r2SCAN meta-GGA predicts that GeSb2Se2Te2 [R-3m] (-1.5% biaxial strain in the (0001) plane) has a lattice parameter along the a axis of 4.092 Å, a lattice constant c of 38.98 Å, a theoretical density of 6.429 g/cm³, an average nearest-neighbour interatomic distance of 2.891 Å, a minimum first-shell coordination distance d_min of Ge of 2.789 Å and a largest Ge–ligand distance in the first coordination shell of 2.789 Å.
revTPSS predicts that AlB2-type ScZn2 (at a pressure of 3 GPa) has a near-Fermi-level density of states (DOS, window half-width ≈ 0.2 eV) of 0.684 states/eV per atom and a ⟨vF⟩ of 4.832 10⁵ m/s.
GGA-PBE predicts that willemite-II Si3N4 (at a pressure of 15 GPa) has a min. optical phonon freq. at Γ (imag. as negative) of 272.9 cm^-1 and an average high-frequency dielectric constant of 4.601. When Si3N4 (amorphous) at ambient pressure is measured, the electronic permittivity is 3.8.
r2SCAN meta-GGA predicts that Sr2SnZrS2O4 [I4/m] has an electron band mass of 0.39 m_0.
optB86b-vdW predicts that rutile-type ZrO2 (remark: doubtful: it includes the strain energy of another functional's geometry) has an E − E(P21/c) of 69.75 meV per atom.
PW91 gives MgRh2Al [Fm-3m] (remark: without LO-TO splitting) a highest optical phonon frequency at Γ of 343 cm^-1.
GGA-PBEsol predicts that Ta4VCN4 [Cm] (uniaxial strain ∥ [001]: +3%) has a near-Fermi-level density of states (DOS, window half-width ≈ 0.2 eV) of 0.386 states/eV per atom.
HSE06 hybrid DFT predicts that S [P3_221] (uniaxial strain ∥ [1-100]: -1.5%) has a calculated energy band gap of 2.73 eV. Experimentally, unstrained S (Fddd) has a band gap of 2.6 eV (300 K).
GGA-PBEsol predicts that CoFe2O4 [Fd-3m] has a near-Fermi-level density of states (DOS, window half-width ≈ 0.4 eV) of 0.806 states/eV per atom, a spin polarization near EF of -92.60 % and a largest local spin magnetic moment μ_spin of 2.142 Bohr magnetons.
GGA-PBE predicts that In4GaSb5 [Imm2] has a cell volume per atom of 35.1 A^3/atom.
GGA-PBEsol predicts that TiSnS4 [Imma] (at 3 GPa) has a lattice parameter along the a axis of 6.738 Å, a lattice constant b of 7.145 Å, a lattice constant c of 9.911 Å, a theoretical density of 4.104 g/cm³, an average nearest-neighbour interatomic distance of 2.439 Å and a minimum first-shell coordination distance d_min of Sn of 2.520 Å.
GFN1-xTB (tight binding) gives Ge7Si [C2/m] (under biaxial strain of +1% in the (001) plane) a cell volume per atom of 24.4 A^3/atom.
DFT-LDA predicts that InGaS2 [R3m] (under biaxial strain of -2% in the (0001) plane) has a direction-averaged hole mass mh (harmonic mean) of 0.309 m_0, an energy relative to the unstrained structure of 6.851 meV per atom and a ⟨σ∥⟩ (tension positive) of -2.510 GPa.
GGA-PBE predicts that CdAl2HfO6 [P-3m1] (under biaxial strain of +1.5% in the (0001) plane) has a lattice parameter along the a axis of 3.456 Å, a lattice constant c of 11.29 Å, a theoretical density of 6.266 g/cm³, an average nearest-neighbour interatomic distance of 1.924 Å, a minimum first-shell coordination distance d_min of Hf of 2.144 Å and a largest Hf–ligand distance in the first coordination shell of 2.311 Å.
DFT-LDA predicts that Au [Im-3m] has a near-Fermi-level density of states (DOS, window half-width ≈ 0.2 eV) of 0.280 states/eV per atom, a ⟨vF⟩ of 14.12 10⁵ m/s, an elastic modulus C11 of 184.2 GPa, an elastic modulus C12 of 195.6 GPa and an elastic modulus C44 of 78.67 GPa.
PET-OMat-S (machine-learned potential) gives Pt2PdCoSi4 [Pm] an E_form of -0.61 eV per atom.
SevenNet-0 (machine-learned potential) gives YInN2 [C2/m] a K0 of 150 GPa.
GGA-PBEsol predicts that IrCoNi2Si4 [Pm] has a cell volume per atom of 12.4 A^3/atom.
PBE+D3(BJ) predicts that Sb2Sr2ZnFe2O8 [I4/mmm] has a cell volume per atom of 13.5 A^3/atom.
r2SCAN meta-GGA predicts that YGaN2 [P3m1] has a min. optical phonon freq. at Γ (imag. as negative) of 126.5 cm^-1.
GGA-PBEsol gives PbMg2SeTe2 [Imm2] (remark: doubtful) an electron band mass of 0.52 m_0.
DFT-LDA predicts that Sc2In3GaN6 [Cm] (under biaxial strain of -2.4% in the (001) plane) has a calculated energy band gap of 1.08 eV.
r2SCAN meta-GGA predicts that Hf2Ti2C3N [R-3m] (under biaxial strain of +2% in the (0001) plane) has a cell volume per atom of 11.5 A^3/atom.
GGA-PBE gives Na2NiCoAs2 [P-4m2] (-2.25% biaxial strain in the (110) plane) a near-Fermi-level density of states (DOS, window half-width ≈ 0.2 eV) of 0.694 states/eV per atom, a spin polarization near EF of -3.51 %, a largest local spin magnetic moment μ_spin of 1.067 Bohr magnetons, an energy relative to the unstrained structure of 6.136 meV per atom and a ⟨σ∥⟩ (tension positive) of -2.338 GPa.
PET-OMat-S (machine-learned potential) predicts that BaSrZr2O6 [P4/mmm] has a Voigt–Reuss–Hill shear modulus of 89.10 GPa, a Young's modulus (Voigt–Reuss–Hill average) of 222.9 GPa, an elastic modulus C11 of 294.8 GPa, an elastic modulus C12 of 77.94 GPa, an elastic modulus C13 of 75.94 GPa and an elastic modulus C33 of 294.6 GPa.
MACE-MPA-0 (machine-learned potential) predicts that MgZn2O3 [P6_3mc] (in the unit cell of CdZn2O3) has a Voigt–Reuss–Hill shear modulus of 42.27 GPa, a Young's modulus (Voigt–Reuss–Hill average) of 104.4 GPa, an elastic modulus C11 of 128.3 GPa, an elastic modulus C12 of 44.48 GPa, an elastic modulus C13 of 27.01 GPa and an elastic modulus C33 of 136.6 GPa.
GGA-PBE predicts that a 2D sheet of CrAsS4 (biaxial in-plane strain ε = +2.25%) (remark: not the ground state) has an ionization energy of 5.76 eV.
GGA-PBE gives brookite TiO2 [Pbca] (+3% biaxial strain in the (100) plane) a cell volume per atom of 11.3 A^3/atom. Experiment gives unstrained TiO2 (Pbca) a volume of 10.72 Å³/atom (diffraction).
GGA-PBEsol predicts that Li6CdIn5 [P3m1] (-1.6% biaxial strain in the (0001) plane) has an energy relative to the unstrained structure of 4.192 meV per atom and a ⟨σ∥⟩ (tension positive) of -1.984 GPa.
GGA-PBEsol predicts that Zn2SSe [P3m1] (uniaxial strain ∥ [0001]: -1%) has a calculated minimum direct band gap of 1.390 eV.
GGA-PBE gives GeSiO4 [C2] a theoretical density of 2.829 g/cm³, an average nearest-neighbour interatomic distance of 1.657 Å, a lattice parameter along the a axis of 5.043 Å, a lattice constant b of 8.997 Å, a lattice constant c of 8.526 Å and a conventional-cell β of 91.30 deg.
GFN1-xTB (tight binding) predicts that GeC5Si2 [Cm] (+1% uniaxial strain along [100]) has a cell volume per atom of 10.0 A^3/atom.